Calculated properties

| Compound | Space group | Case | Theory | Remark | Result | measured |
|---|---|---|---|---|---|---|
| manganese monosulfide (MnS) | Fm-3m | - | HSE06 | - | total magnetic moment per atom 2.37 μB per atom | - |
| CaMg2Bi2 | P-3m1 | -1.5% uniaxial strain along [0001] | LDA (VWN) | - | average electron effective mass 0.03 m0 | - |
| ideal beta-cristobalite silicon dioxide | - | - | PBEsol+U | - | average volume per atom 17.0 A^3/atom | volume 15.04 Å³/atom (diffraction) |
| Pb2MnS3 | C2/m | under biaxial strain of +1.6% in the (100) plane | PBE | - | maximum local spin moment 4.215 μ_B | - |
| HoPtBi | F-43m | - | SevenNet-l3i5 (machine-learned potential) | - | average volume per atom 25.4 A^3/atom | - |
| Mg3ZnO4 | Pmmm | - | PBE | - | lowest zone-center optical phonon frequency (negative if imaginary) 144.7 1/cm; mean electronic dielectric constant ε∞ 3.643 | - |
| InGaPSb | P3m1 | at the lattice parameters of InGaAsSb | PET-OMAD-S (machine-learned potential) | - | c44 21.38 GPa; νH 0.259; longitudinal sound velocity vl (polycrystalline) 3.836 km s⁻¹; transverse wave speed cT in a polycrystalline solid 2.188 km s⁻¹; ΘD (elastic) 237.2 K | - |
| InAl3C3 | P-6m2 | uniaxial strain ∥ [1-100]: -0.75% | PBEsol | - | average volume per atom 13.5 A^3/atom | - |
| Cd4SSe2Te | P3m1 | - | HSE06 | - | calculated band gap 0.77 eV | - |
| CsCl-type InSb | Pm-3m | - | r²SCAN | - | average volume per atom 26.8 A^3/atom | InSb (F-43m): volume 33.85 Å³/atom (diffraction) |
| LaNdH6 | R-3m | under biaxial strain of +1.5% in the (0001) plane | LDA | - | a-axis length 3.846 Å; lattice constant c 18.49 Å; density 6.080 g cm⁻³; mean nearest-neighbor separation 2.272 Å; d_min(La–first shell) 2.361 Å; longest La–X distance (X = first-shell neighbor) 2.368 Å | - |
| Pb2SeTe | Imma | - | LDA | doubtful: it includes the strain energy of another functional's geometry | total-energy difference E − E(ordered R-3m) 15.12 meV/atom | - |
| V3WO8 | Cmmm | - | PET-OMat-S (machine-learned potential) | - | incompressibility 191 GPa | - |
| NaI | Fm-3m | +2.4% biaxial strain in the (110) plane, other dimensions held | PBEsol | - | mean nearest-neighbor separation 3.235 Å; d_min(Na–first shell) 3.235 Å; longest Na–X distance (X = first-shell neighbor) 3.273 Å | - |
| Pb2STe | R-3m | under biaxial strain of +1% in the (11-20) plane | PBEsol | - | calculated smallest direct gap 0.449 eV | - |
| PbSi2N4 | Pm | under 10 GPa | GFN1-xTB (tight binding) | - | average volume per atom 11.8 A^3/atom | - |
| cubic strontium zirconium oxide | - | under 6 GPa | PET-OMat-S (machine-learned potential) | - | average volume per atom 14.0 A^3/atom | SrZrO3 (Pnma) at ambient pressure: volume 13.79 Å³/atom (diffraction) |
| Ru3NiSi8 | Cmmm | - | LDA | - | density 5.725 g cm⁻³; mean nearest-neighbor separation 2.354 Å; a-axis length 7.876 Å; lattice parameter b 11.24 Å; lattice constant c 3.843 Å; average nearest-neighbor distance at the 8-coordinate Ru site 2.425 Å | - |
| Mo2S3Se | Imm2 | under biaxial strain of +1.5% in the (001) plane | GFN1-xTB (tight binding) | doubtful: it relaxed to a cell whose proportions differ from the given one's by over 8% | calculated smallest direct gap 0.830 eV | - |
| GeSSe | - | two-dimensional crystal | PBE | doubtful | ionization potential 6.04 eV | - |
| InGa2N3 | P63mc | - | SCAN | - | calculated band gap 0.90 eV | - |
| KMgSb | P4/nmm | - | WC | - | average volume per atom 31.2 A^3/atom | volume 31.65 Å³/atom (diffraction) |
| Cs2KInI6 | Fm-3m | - | PBE0@PBE | - | calculated smallest direct gap 2.909 eV | - |
| Ca3Hf3Al2C2 | P-4m2 | +1% strain along [110], no Poisson relaxation | revTPSS | - | D(E) averaged from about 0.2 eV below to about 0.2 eV above EF 0.338 states/eV per atom | - |
| Ni2TeCS2 | P21 | - | PBE | - | D(E) averaged from about 0.4 eV below to about 0.4 eV above EF 0.554 states/eV per atom | - |
| Ni2AuIn3 | Cmmm | uniaxial strain ∥ [010]: +1% | PBE | - | a-axis length 5.620 Å; lattice parameter b 9.265 Å; lattice constant c 4.486 Å; density 9.367 g cm⁻³; mean nearest-neighbor separation 2.700 Å; d_min(Au–first shell) 2.709 Å | - |
| LuFe4C4 | P42/n | - | PBE | - | average volume per atom 9.5 A^3/atom | - |
| Sn2GeSe6 | C2/m | under biaxial strain of -2.4% in the (001) plane | PBE+D3(BJ) | - | average volume per atom 23.9 A^3/atom | - |
| distrontium cuprate (Sr2CuO3) | Immm | - | PW91 | doubtful: it includes the strain energy of another functional's geometry | enthalpy of formation -2.10 eV atom⁻¹ | - |
| cubic potassium hexabromostannate | - | - | PBE | - | enthalpy of formation -1.27 eV atom⁻¹ | K2SnBr6 (phase not stated): formation enthalpy -1218 kJ/mol (298 K) |
| CuAu-ordered Ga2PAs | - | - | PBEsol | without LO-TO splitting | maximum zone-center phonon frequency (no LO-TO splitting) 344 1/cm | - |
| CoPtAl2 | P3m1 | - | MACE-MPA-0 (machine-learned potential) | - | c44 44.05 GPa | - |